DFT results

Calculations on FeNi2 (space group Cmcm, #63) with PBEsol yield a density of states within about 0.4 eV of the Fermi energy of 0.920 states/eV per atom, a spin polarization near the Fermi level of -52.33 %, a largest local magnetic moment (spin contribution) of 2.637 μ_B and an energy per atom referenced to the I4/mmm atomic arrangement of -13.21 meV per atom. With r2SCAN, we obtain for Ti4O7Te (space group Pmm2) a theoretical minimum direct band gap of 0.356 eV. Calculations on TiNF (space group F-43m, #216) (same cell size and shape as HfNF) with PBEsol (remark: doubtful) yield a softest optical mode frequency at q = 0 (negative if unstable) of -158.8 cm-1. With PBE, we obtain for Co3Bi2S2 (space group C2/m, #12) a ⟨d⟩ from the Co site to its 2 NNs of 2.157 Å. Calculations on W4S5Se3 (space group Pm, #6) (Pm-ordered, unlike-pair fraction 25%) with PBE+D3(BJ) yield a ΔHf of -0.8 eV atom⁻¹. With PBEsol, we obtain for Si3C2Ge (space group Pm, #6) (remark: doubtful: it includes the strain energy of another functional's geometry) a ΔHf of 0.2 eV atom⁻¹. With r2SCAN, we obtain for Sn4Cd2Se3Te3 (space group P2/m) (at 4 GPa) a length of lattice vector a of 7.347 Å, a lattice parameter b of 4.259 Å, a c-axis lattice parameter of 10.25 Å, a ρ of 6.832 g/cm³, a mean NN distance of 2.924 Å and a ⟨d⟩ from the Cd site to its 6 NNs of 2.936 Å. With MACE-MPA-0 (machine-learned potential), we obtain for a two-dimensional crystal of BiSbTe3 (under an in-plane biaxial strain of -0.75%) an energy difference ΔE with respect to the unstrained lattice of 0.777 meV per atom and an average in-plane stress (tensile positive) of -0.502 N/m. Calculations on hexagonal PtPb with PBEsol yield a V/N of 22 Å³/atom. In the lab, it shows a volume of 21.49 Å³/atom (diffraction). With PET-OMat-S (machine-learned potential), we obtain for a sheet of NbS2 (remark: without LO-TO splitting) a highest-frequency Γ mode without LO–TO splitting of 380 cm-1. Calculations on InGaBiF (space group P63mc, #186) with SevenNet-l3i5 (machine-learned potential) (remark: doubtful: it includes the strain energy of another functional's geometry) yield a ΔHf of -0.5 eV atom⁻¹. Calculations on PbSi2 (space group C2/m, #12) with PBE yield a ρ of 5.503 g/cm³, a mean NN distance of 2.469 Å, a length of lattice vector a of 13.87 Å, a lattice parameter b of 4.195 Å, a c-axis lattice parameter of 6.034 Å and a lattice parameter β (conventional cell) of 115.1 °. Calculations on WMoS2Se2 (space group P3m1, #156) (-1.2% (0001) biaxial strain) with GFN1-xTB (tight binding) (remark: without LO-TO splitting) yield a highest-frequency Γ mode without LO–TO splitting of 426 cm-1. Calculations on Cd5S3Se2 (space group R3m) with MACE-MPA-0 (machine-learned potential) yield a ΔHf of -0.6 eV atom⁻¹. Calculations on HgZn2O3 (space group P3m1, #156) with r2SCAN yield a ρ of 7.785 g/cm³, a mean NN distance of 1.994 Å, a length of lattice vector a of 3.293 Å, a c-axis lattice parameter of 8.619 Å and a ⟨d⟩ from the Hg site to its 4 NNs of 2.253 Å. With CHGNet 0.3.0+D3(BJ) (machine-learned potential), we obtain for Cs2LiLuCl6 (space group R-3m, #166) (-1.2% axial strain in the [11-20] direction) an energy difference ΔE with respect to the unstrained lattice of 0.342 meV per atom and a longitudinal stress in uniaxial tension (+) or compression (−) of -0.326 GPa. Calculations on Ru3Cu2NiAl6 (space group Cmmm, #65) (-1.2% axial strain in the [010] direction) with r2SCAN yield a maximum first-shell bond length around ruthenium of 3.018 Å and an average transverse strain of 0.291 %. Calculations on AgCu5Sn2 (space group Pm, #6) (+3% (100) biaxial strain) with MACE-MPA-0 (machine-learned potential) yield a V/N of 16 Å³/atom. Calculations on ZrTi3NbN5 (space group I4mm, #107) (-3% (001) biaxial strain) with PW91 yield a density of states within about 0.2 eV of the Fermi energy of 0.335 states/eV per atom. Calculations on Ru4N3 (space group I4/mmm, #139) (same cell size and shape as Nb4N3) with PBEsol yield a magnetization M of 0.1 μB per atom. Calculations on CdSnO2 (space group I4mm, #107) with PBEsol yield a V/N of 18 Å³/atom. With mBJ, we obtain for MgHf2O5 (space group Cmcm, #63) a theoretical minimum direct band gap of 6.757 eV. Calculations on Rb4Pd3Ni3S8 (space group C2, #5) (+2% (001) biaxial strain) with SevenNet-0 (machine-learned potential) yield a V/N of 25 Å³/atom. With PBEsol, we obtain for Zn4SeS3 (space group P-43m) a harmonic average of the effective mass of holes over crystal directions of 0.318 mₑ. Calculations on CdHgSe2 (space group P4/mmm, #123) (P4/mmm symmetry prior to optimization) with SevenNet-l3i5 (machine-learned potential) yield a V/N of 24 Å³/atom. With RPBE, we obtain for Fe4Co (space group Fmmm, #69) (+3% axial strain in the [100] direction) a theoretical band gap of 0.0 eV. With rev-vdW-DF2, we obtain for scheelite SrWO4 (space group I41/a) (at 7.5 GPa) (remark: doubtful) a harmonic average of the effective mass of holes over crystal directions of 2.230 mₑ. Calculations on In2GaNAs2 (space group P3m1, #156) with PBE yield a ρ of 5.623 g/cm³, a mean NN distance of 2.323 Å, a length of lattice vector a of 3.992 Å, a c-axis lattice parameter of 9.911 Å and a ⟨d⟩ from the N site to its 4 NNs of 2.272 Å. With PBEsol, we obtain for NbP (space group P-6m2, #187) a V/N of 16 Å³/atom. With PBE, we obtain for a two-dimensional crystal of TaTiS4 a density of states within about 0.2 eV of the Fermi energy of 0.639 states/eV per atom, a spin polarization near the Fermi level of 18.20 % and a largest local magnetic moment (spin contribution) of 0.203 μ_B. With PBE, we obtain for ScCo3P2 (space group P6/mmm) (+3.6% shear strain between [1-100] and [0001]) a density of states within about 0.2 eV of the Fermi energy of 0.644 states/eV per atom, a spin polarization near the Fermi level of 12.12 %, a largest local magnetic moment (spin contribution) of 0.047 μ_B, an energy difference ΔE with respect to the unstrained lattice of 4.809 meV per atom and a shearing stress of 3.420 GPa. With r²SCAN+rVV10, we obtain for PtSe (space group P42/mmc, #131) a theoretical minimum direct band gap of 0.284 eV.